First-principles data

When CdCsBr3 (P63/mmc) is measured, the formation enthalpy is -743 kJ/mol (powder, 298.1 K, solution calorimetry).
Q: What does GGA-PBE give for hexagonal CdCsBr<sub>3</sub>?
A: The E<sub>form</sub> is -1.54 eV/atom.

Task: estimate the PBEsol+D3 result for the (11-20) face of AlGa<sub>2</sub>P<sub>2</sub>As in P3m1, trigonal (7.9 Å slab).
Answer: electron affinity χ 4.10 eV

Task: estimate the r²SCAN result for Ga substituting for Sn (site 2 of 2) in Sn2Si3Ge5 in R3m (25% Ga).
Answer: a-axis length 4.026 Å, average distance from the dopant site to its 4 nearest neighbors 2.445 Å and relative variation of the volume per atom -2.629 %

Q: What does GGA-PBE give for the (010) face of Ta<sub>4</sub>ZrC<sub>5</sub> in Immm, orthorhombic (9.0 Å slab)?
A: The surface energy per unit area is 1.46 J/m2.

Q: What does r²SCAN give for the H_O defect in FO2RbS in P2_1/m (12.5% H)?
A: The a-axis length is 5.015 Å, the lattice constant b is 5.599 Å, the length of lattice vector c is 7.091 Å, the mean nearest-neighbor distance d<sub>NN</sub> of the dopant site is 1.369 Å and the relative variation of the volume per atom is -0.410 %.

Task: estimate the GGA-PBEsol result for the (11-20) face of TiHfC in R3m, rhombohedral (4.8 Å slab).
Answer: N(E) within ~0.2 eV of E<sub>F</sub> 1.059 states/eV per atom

Q: What does PBE+D4 give for InAl<sub>3</sub>P<sub>2</sub>As<sub>2</sub> in Fmm2, orthorhombic (remark: doubtful: it includes the strain energy of another functional's geometry)?
A: The E<sub>form</sub> is -0.41 eV/atom.

Task: estimate the GGA-PBEsol result for a neutral niobium-on-tungsten antisite defect (next to 8 W) in W<sub>3</sub>Nb in P4/mmm, tetragonal (supercell of 32 atoms, under niobium-rich conditions).
Answer: formation energy -0.09 eV

Task: estimate the r²SCAN result for a neutral antimony-on-arsenic antisite defect (site 2 of 2) in Al<sub>2</sub>AsSb in C222, orthorhombic (24-atom supercell, referenced to the pure elements) (remark: doubtful: it includes the strain energy of another functional's geometry).
Answer: formation energy 0.92 eV

Task: estimate the GGA-PBEsol result for LuAgMgB<sub>6</sub> in Amm2, orthorhombic.
Answer: density 6.752 g/cm³, mean nearest-neighbour distance 2.018 Å, a-axis length 3.659 Å, lattice constant b 3.132 Å, length of lattice vector c 15.97 Å and Mg–neighbour distance averaged over the 12 closest atoms 2.555 Å

Task: estimate the GGA-PBEsol result for the (001) face of LiSbS<sub>2</sub> in C2/c, monoclinic (5.5 Å slab).
Answer: mean nearest-neighbour distance 2.435 Å, film thickness t from the outermost nuclear positions 2.923 Å and minimum nearest-neighbour distance 2.396 Å

In the lab, GeSe (orthorhombic (GeS-type, Pnma)) shows an ionisation energy of 5.47 eV (photoemission).
Q: What does PBE0@PBE give for a two-dimensional structure of orthorhombic GeSe (1 ML)?
A: The ionization potential (IP) is 5.08 eV.